- C₂Na₂O₆Sr (R3̄, rhombohedral): DFT-r2SCAN in-plane (ab) electron effective mass 0.64 m_0, me*[001] 0.61 m_0
- KNd(CO3)2 (Pmn21): DFT-r2SCAN average Bader volume of K 20.2 Å^3, average Bader volume of Nd 15.9 Å^3, average Bader volume of C 3.2 Å^3, average Bader volume of O 15.5 Å^3
- Ba₃MnO₉Sb₂ (P3̄m1, trigonal): r2SCAN+U maximum spin moment within an atomic sphere 4.20 Bohr magnetons [experimental value: Ba3MnO9Sb2 (C2/c): ordered moment = 4.08 μB (for Mn, 2.3 K, powder neutron diffraction)]
- Ca2Pt2Cu (Immm): DFT-r2SCAN real part of the relative permittivity at 633 nm -0.74, imaginary part of the dielectric function at 633 nm 11
- Ca2AlF7 (Pnma): DFT-r2SCAN m*_DOS (electrons) 0.61 m_0, effective conduction band density of states (300 K) 1.2e+19 per cm³, energy separation to the next conduction band 1.01 eV, effective mass of holes 16 m_0, valence-band density-of-states effective mass 16 m_0, VB effective density of states at room temperature 1.7e+21 per cm³
- PtRhW₂ (P4/mmm, tetragonal): DFT-r2SCAN ωp 6.43 eV, square root of the mean-square Fermi velocity 6.60 ×10⁵ m/s, ρ0λ product 9.06 ×10⁻¹⁶ Ω m², lowest plasma frequency ωp 4.74 eV, largest principal plasma frequency 7.13 eV, ρλ product along the best axis 7.63 ×10⁻¹⁶ Ω m²
- Au₃Bi₂K₃ (R3̄m, rhombohedral): r2SCAN+rVV10 VB1–VB2 splitting 0.00 eV
- Br₆In₂NpTl (R3, rhombohedral): r2SCAN+U saturation magnetic polarisation Js 0.12 T
- MnZrF6·5H2O (C2): r2SCAN+U+rVV10 electron occupation of the 3d subshell per manganese atom 5.1, normalized first moment of the occupied Mn 3d projected density of states about the VBM -1.62 eV, electron occupation of the 4d subshell per zirconium atom 1.5, normalized first moment of the occupied Zr 4d projected density of states about the VBM -5.35 eV, electron occupation of the 2p subshell per oxygen atom 5.1, normalized first moment of the occupied O 2p projected density of states about the VBM -4.90 eV
- C₂MoY (Pnma, orthorhombic): DFT-r2SCAN real part of the relative permittivity at 633 nm 3.6, imaginary part of the dielectric function at 633 nm 19
- Al₃Pd₂Y (P6/mmm, hexagonal): DFT-r2SCAN atomic volume 17.4 Å³ per atom
- WNi4Ir (F-43m): DFT-r2SCAN W-5d N(EF) per eV per W atom 0.70, Ni-3d N(EF) per eV per Ni atom 0.78, Ir-5d N(EF) per eV per Ir atom 0.87
- Sr2Pd3Al4Si (P-4m2): DFT-r2SCAN ωp 4.46 eV, square root of the mean-square Fermi velocity 5.54 ×10⁵ m/s, ρ0λ product 14.7 ×10⁻¹⁶ Ω m², lowest plasma frequency ωp 1.96 eV, largest principal plasma frequency 5.29 eV, ρλ product along the best axis 10.6 ×10⁻¹⁶ Ω m²
- ClGd₃S₈Si₂ (C2/c, monoclinic): DFT-r2SCAN ΔEf -1.71 eV atom⁻¹
- BaCu₂S₄Zr (I222, orthorhombic): DFT-r2SCAN electron effective mass 0.88 m_0
- BiIn₁₄Mg (Amm2, orthorhombic): DFT-r2SCAN electron occupation of the 6p subshell per bismuth atom 3.3, centre of gravity of the occupied Bi 6p states with respect to the Fermi energy -2.78 eV
- CoMnTi₂ (Fm3̄m, cubic): DFT-r2SCAN Ti-3d N(EF) per eV per Ti atom 0.22, Mn-3d N(EF) per eV per Mn atom 0.22, Co-3d N(EF) per eV per Co atom 0.21
- YSc2Ag2 (Cmcm): DFT-r2SCAN electronic density of states at the Fermi level N(EF) 1.02 per eV per atom
- MgMn2SnO6 (R3): DFT-HSE06 calculated min. direct gap 1.74 eV, calculated SOC-corrected band gap 1.61 eV
- Ge₂La₆SbSe₃ (C2/m, monoclinic): r2SCAN+rVV10 mean imaginary dielectric constant ε₂ due to interband transitions at wavelengths of 800 to 2500 nm 6.0
- NbRh3Zn2 (Cmmm): DFT-r2SCAN shear elastic modulus 71.7 GPa, E-modulus 193 GPa, negative ratio of transverse to axial strain 0.35, mass per unit volume 10.4 g/cm³, inverse volume compressibility 208 GPa, elastic anisotropy index Aᵁ 0.80
- Pu2C2Br (C2/c): DFT-r2SCAN density of states at the Fermi level with spin-orbit coupling 0.86 per eV per atom
- InSn₂Te₃ (Immm, orthorhombic): r2SCAN+rVV10 elastic modulus c11 70.3 GPa, elastic modulus c12 18.5 GPa, elastic modulus c13 44.8 GPa, elastic modulus c22 114 GPa, elastic modulus c23 18.2 GPa, elastic modulus c33 70.6 GPa
- Hf₃N₈ScZr₄ (R3̄m, rhombohedral): DFT-r2SCAN real part of the relative permittivity at 633 nm -13, imaginary part of the dielectric function at 633 nm 2.0